Simulation summary

| Compound | Space group | Case | Method | Result | lab value |
|---|---|---|---|---|---|
| Al3NiFe2 | P4/mmm | Cd incorporated on the Al sublattice (next to 6 Al and 8 Fe), on 1 of 12 sublattice sites | GGA-PBEsol | unit-cell parameter a 2.882 Å; c-axis lattice parameter 8.527 Å; avg. dopant–NN distance (14 neighbors) 2.683 Å; volumetric strain based on volume per atom 2.346 % | - |
| Sc4YMgSe8 | R3m | - | r²SCAN | unit-cell parameter a 7.960 Å; c-axis lattice parameter 19.79 Å | - |
| L12 Pt3Ti | Pm-3m | Au incorporated on the Ti sublattice, on 1 of 8 sublattice sites | r²SCAN | unit-cell parameter a 3.927 Å; avg. dopant–NN distance (12 neighbors) 2.841 Å; volumetric strain based on volume per atom 0.487 % | - |
| CuH6N2Br | C2/c | - | rVV10 | unit-cell parameter a 6.850 Å; lattice constant b 12.61 Å; c-axis lattice parameter 5.716 Å | a = 6.602, b = 12.879, c = 5.861 Å (single crystal, 100 K, single-crystal diffraction, on the paper's own axes) |
| Cr3Si-type PtTi3 | - | Ir incorporated on the Pt sublattice, x_Ir = 25% | r²SCAN | unit-cell parameter a 5.016 Å; avg. dopant–NN distance (12 neighbors) 2.788 Å; volumetric strain based on volume per atom -0.383 % | - |
| alpha-NdB3O6 | - | La incorporated on the Nd sublattice, on 1 of 4 sublattice sites | GGA-PBEsol | unit-cell parameter a 9.778 Å; lattice constant b 8.061 Å; c-axis lattice parameter 6.369 Å; avg. dopant–NN distance (10 neighbors) 2.573 Å; volumetric strain based on volume per atom 1.120 % | - |
| Sr3Cu2O5 | Immm | - | r²SCAN | unit-cell parameter a 3.485 Å; lattice constant b 3.920 Å; c-axis lattice parameter 20.41 Å; density 5.598 g/cm^3; mean NN distance 2.130 Å; minimum interatomic distance 1.945 Å | - |
| fluorite PuO2 | - | P incorporated on the O sublattice, x_P = 12.5% | GGA-PBEsol | unit-cell parameter a 5.445 Å; avg. dopant–NN distance (4 neighbors) 2.464 Å; volumetric strain based on volume per atom 7.506 % | - |
| ordered Ga0.75Al0.25P0.75Sb0.25 | P3m1 | Zn incorporated on the Al sublattice (next to 3 P and 1 Sb), on 1 of 6 sublattice sites | r²SCAN | unit-cell parameter a 3.946 Å; c-axis lattice parameter 26.37 Å; avg. dopant–NN distance (4 neighbors) 2.459 Å; volumetric strain based on volume per atom -0.457 % | - |
| In2S2Te | I4_1md | Sb incorporated on the S sublattice, on 1 of 12 sublattice sites | GGA-PBEsol | unit-cell parameter a 7.512 Å; c-axis lattice parameter 11.15 Å; avg. dopant–NN distance (3 neighbors) 2.833 Å; volumetric strain based on volume per atom 1.071 % | - |
| Na3HF2 | P-3m1 | - | HSE | unit-cell parameter a 3.312 Å; c-axis lattice parameter 8.121 Å; density 2.324 g/cm^3; mean NN distance 2.336 Å; mean F–neighbor distance (6 nearest neighbors) 2.331 Å | - |
| ordered Sn0.25Ge0.5Si0.25O2 | P2/m | - | r²SCAN | unit-cell parameter a 4.412 Å; lattice constant b 2.909 Å; c-axis lattice parameter 8.952 Å | - |
| WAs2 | C2/m | Pt substituting for W, 1 in 12 | r²SCAN | unit-cell parameter a 9.065 Å; lattice constant b 3.438 Å; c-axis lattice parameter 7.651 Å; avg. dopant–NN distance (11 neighbors) 2.909 Å; volumetric strain based on volume per atom 1.347 % | - |
| Bi2InSr | P4/mmm | - | r²SCAN | unit-cell parameter a 5.067 Å; c-axis lattice parameter 4.872 Å | - |
| TiNiSnS3 | - | Bi substituting for Sn in a sheet, 1 in 6 | r²SCAN | unit-cell parameter a 3.524 Å; lattice constant b 9.597 Å; geometric thickness (center to center of the outermost atoms) 6.434 Å; avg. dopant–NN distance (3 neighbors) 2.918 Å; relative variation of the area per atom 0.377 % | - |
| Al3Cu2Ag3 | P3m1 | - | r²SCAN | unit-cell parameter a 2.844 Å; c-axis lattice parameter 17.46 Å; density 7.221 g/cm^3; mean NN distance 2.676 Å; minimum interatomic distance 2.510 Å | - |
| SnPb7S8 | P1 | - | GGA-PBEsol | unit-cell parameter a 8.308 Å; lattice constant b 8.319 Å; c-axis lattice parameter 11.80 Å | - |
| CaLaCo4 | F-43m | Ta substituting for Ca, 1 in 4 | GGA-PBEsol | unit-cell parameter a 7.053 Å; avg. dopant–NN distance (16 neighbors) 2.865 Å; volumetric strain based on volume per atom -2.165 % | - |
| In2ScS4 | Imma | - | r²SCAN | unit-cell parameter a 7.652 Å; lattice constant b 7.733 Å; c-axis lattice parameter 11.04 Å | - |
| Zn3Cu2PtHf3 | P-62m | - | r²SCAN | unit-cell parameter a 6.842 Å; c-axis lattice parameter 3.595 Å; density 12.01 g/cm^3; mean NN distance 2.605 Å; minimum interatomic distance 2.521 Å | - |
| Al4P2AsSb | Amm2 | Te substituting for As, 1 in 6 | r²SCAN | unit-cell parameter a 4.033 Å; lattice constant b 8.077 Å; c-axis lattice parameter 11.47 Å; avg. dopant–NN distance (4 neighbors) 2.718 Å; volumetric strain based on volume per atom 0.817 % | - |
| tetrataenite (FeNi) | - | Li incorporated on the Fe sublattice, on 1 of 16 sublattice sites | r²SCAN | unit-cell parameter a 2.526 Å; c-axis lattice parameter 3.495 Å; avg. dopant–NN distance (12 neighbors) 2.505 Å; volumetric strain based on volume per atom -0.129 % | - |
| Ti3Cu4In | P4/mmm | Zn substituting for In, 1 in 4 | r²SCAN | unit-cell parameter a 4.205 Å; c-axis lattice parameter 6.550 Å; avg. dopant–NN distance (14 neighbors) 2.767 Å; volumetric strain based on volume per atom -1.522 % | - |
| AgErSi | P-62m | - | GGA-PBEsol | unit-cell parameter a 6.911 Å; c-axis lattice parameter 4.176 Å; density 8.744 g/cm^3; mean NN distance 2.745 Å; minimum interatomic distance 2.652 Å | - |
| WZnF6 | R-3 | Cr incorporated on the W sublattice, on 1 of 4 sublattice sites | r²SCAN | unit-cell parameter a 5.066 Å; c-axis lattice parameter 13.95 Å; avg. dopant–NN distance (6 neighbors) 1.930 Å; volumetric strain based on volume per atom 0.252 % | - |
| In7As5Sb2 | C2/m | - | GGA-PBEsol | unit-cell parameter a 7.021 Å; lattice constant b 28.84 Å; c-axis lattice parameter 4.042 Å | - |
| CdCs3Cl5 | I4/mcm | Ga incorporated on the Cd sublattice, on 1 of 4 sublattice sites | r²SCAN | unit-cell parameter a 9.222 Å; c-axis lattice parameter 15.30 Å; avg. dopant–NN distance (4 neighbors) 2.428 Å; volumetric strain based on volume per atom -0.054 % | - |
| Y4O | Pm-3m | Cl incorporated on the O sublattice, on 1 of 8 sublattice sites | r²SCAN | unit-cell parameter a 5.023 Å; avg. dopant–NN distance (6 neighbors) 2.759 Å; volumetric strain based on volume per atom 3.465 % | - |
| GaV2Ta | P4/mmm | Sn incorporated on the Ga sublattice, x_Sn = 25% | r²SCAN | unit-cell parameter a 3.230 Å; c-axis lattice parameter 5.814 Å; avg. dopant–NN distance (14 neighbors) 2.906 Å; volumetric strain based on volume per atom 2.850 % | - |
| wolframite-type TaScO4 | P2/c | Re incorporated on the Ta sublattice, on 1 of 4 sublattice sites | HSE | unit-cell parameter a 4.786 Å; lattice constant b 5.659 Å; c-axis lattice parameter 5.134 Å; avg. dopant–NN distance (6 neighbors) 1.968 Å; volumetric strain based on volume per atom -0.320 % | - |
| ordered Ga0.5Al0.5As | P1 | Ge incorporated on the As sublattice (site 1 of 6), on 1 of 12 sublattice sites | GGA-PBEsol | unit-cell parameter a 4.022 Å; lattice constant b 6.912 Å; c-axis lattice parameter 10.66 Å; avg. dopant–NN distance (4 neighbors) 2.446 Å; volumetric strain based on volume per atom 0.301 % | - |
| 4H-SnS2 | - | Mn incorporated on the Sn sublattice, on 1 of 18 sublattice sites | r2SCAN+rVV10 | unit-cell parameter a 3.648 Å; c-axis lattice parameter 11.93 Å; avg. dopant–NN distance (6 neighbors) 2.404 Å; volumetric strain based on volume per atom -0.884 % | - |